Simulation summary

When O2RbV (P4/mmm, No. 123) is calculated with DFT (PBEsol), the V/N is 14.3 Å3/atom. When Pb2S3Sn (Immm, No. 71) (+1.5% biaxial strain in the (001) plane) is calculated with PET-MAD-S 1.6 (machine-learned potential), the V/N is 26.6 Å3/atom. We ran DFT (PBEsol) on ordered PbS0.5Se0.5 (P4/mmm, No. 123) (+1.2% biaxial strain in the (001) plane) and found that its V/N is 27.6 Å3/atom. We ran DFT (PBE) on Mn5Si3 (P63/mcm, No. 193) (+1.5% biaxial strain in the (0001) plane) and found that its V/N is 11.5 Å3/atom. In the lab, unstrained Mn5Si3 (P63/mcm) shows a volume of 12.38 Å³/atom (diffraction). We ran DFT (PBE) on GaInNSb (P3m1, No. 156) (+3% biaxial strain in the (0001) plane) and found that its V/N is 23.7 Å3/atom. We ran r2SCAN meta-GGA on Ge2Pd3Pt2Sn3 (P3m1, No. 156) (at 6 GPa) and found that its V/N is 19.1 Å3/atom. We ran MACE-MPA-0 (machine-learned potential) on Hf4CNS2 (P-31m) and found that its V/N is 14.7 Å3/atom. We ran r2SCAN meta-GGA on Co6Ge3Si3Ti (P-6m2, No. 187) (at 6 GPa) and found that its V/N is 11.7 Å3/atom. We ran DFT (PBE) on antiperovskite AlCTi3 and found that its V/N is 14.6 Å3/atom. We ran PET-OMAD-S (machine-learned potential) on Ir5B4 (P63/mmc) (+3% biaxial strain in the (0001) plane) and found that its V/N is 11.2 Å3/atom. We ran r²SCAN+D3(BJ) on W2Mo2S7Se (Pm) and found that its V/N is 18.2 Å3/atom. When Si6CGe5 (P3m1) (+1.6% biaxial strain in the (0001) plane) is calculated with DFT (PBE), the V/N is 20.7 Å3/atom. We ran r2SCAN meta-GGA on AuInO2 (R-3m) (-2% uniaxial strain along [11-20]) and found that its V/N is 14.7 Å3/atom. We ran rigid-ion Morse (force field) on kyanite (Al2SiO5) (P-1) (-1.5% uniaxial strain along [001]) and found that its V/N is 9.0 Å3/atom. Measurements on unstrained Al2SiO5 (P-1) find a volume of 9.19 Å³/atom (diffraction). When AlTa (R-3m, No. 166) is calculated with EAM (force field) (remark: doubtful: it relaxed to a cell whose proportions differ from the given one's by over 8%), the V/N is 17.6 Å3/atom. We ran PET-OMat-S (machine-learned potential) on Y6AlC2Pb (P4/mmm) (-3% biaxial strain in the (001) plane) and found that its V/N is 22.3 Å3/atom. When C5NbSi4 (P3m1, No. 156) is calculated with DFT (PBEsol), the V/N is 11.0 Å3/atom. We ran revPBE on AgHINa (P4mm, No. 99) and found that its V/N is 26.2 Å3/atom. We ran PET-OMat-S (machine-learned potential) on MgNd (P4/mmm, No. 123) (+2% biaxial strain in the (001) plane) and found that its V/N is 29.9 Å3/atom. As measured, unstrained MgNd (Pm-3m) has a volume of 28.96 Å³/atom (diffraction). We ran MACE-MPA-0 (machine-learned potential) on AgTlSe2 (I-4m2) and found that its V/N is 25.9 Å3/atom. Experimentally, AgTlSe2 (P-31m) has a volume of 28.01 Å³/atom (diffraction). When Hf2Ni3Si4 (Cmce) is calculated with DFT (PBE), the V/N is 13.6 Å3/atom. When hexagonal WC (P-6m2) is calculated with WC, the V/N is 10.3 Å3/atom. When it is measured, the volume is 10.38 Å³/atom (300 K, diffraction). When CdVO3 (Cmcm) (started as Cmcm) is calculated with DFT-LDA, the V/N is 15.7 Å3/atom. Measurements on CdVO3 (Pnma) find a volume of 13.39 Å³/atom (diffraction). When ordered TiGe0.5Si1.5 (C222, No. 21) is calculated with r2SCAN meta-GGA, the V/N is 14.5 Å3/atom. We ran DFT (PBE) on BaO6SrTa2 (P4/mmm, No. 123) and found that its V/N is 13.8 Å3/atom. When AlInP3Y (I4mm, No. 107) is calculated with DFT (PBE), the V/N is 20.5 Å3/atom. We ran PET-MAD-S 1.6 (machine-learned potential) on ordered Ga0.5Al0.5Sb (P3m1, No. 156) and found that its V/N is 29.2 Å3/atom. We ran DFT (PBEsol) on CdCo2MgO4 (R3m, No. 160) and found that its V/N is 12.3 Å3/atom. When β-Si3N4 (P63/m) (+2.4% biaxial strain in the (0001) plane) is calculated with MACE-MPA-0 (machine-learned potential), the V/N is 11.0 Å3/atom. When unstrained Si3N4 (P63/m) is measured, the volume is 10.39 Å³/atom (200 K, diffraction). When MnTe (Cmc21) is calculated with DFT (PBEsol), the V/N is 29.0 Å3/atom. In the lab, MnTe (P63/mmc) shows a volume of 26.62 Å³/atom (diffraction). When Th3Si2 (P4/mbm) (-2% biaxial strain in the (100) plane) is calculated with DFT (PBEsol), the V/N is 24.1 Å3/atom. In experiments on unstrained Th3Si2 (P4/mbm), the volume is 25.50 Å³/atom (diffraction). We ran DFT (PBE) on AlGaNP (Pmm2, No. 25) (+2% biaxial strain in the (001) plane) and found that its V/N is 16.0 Å3/atom.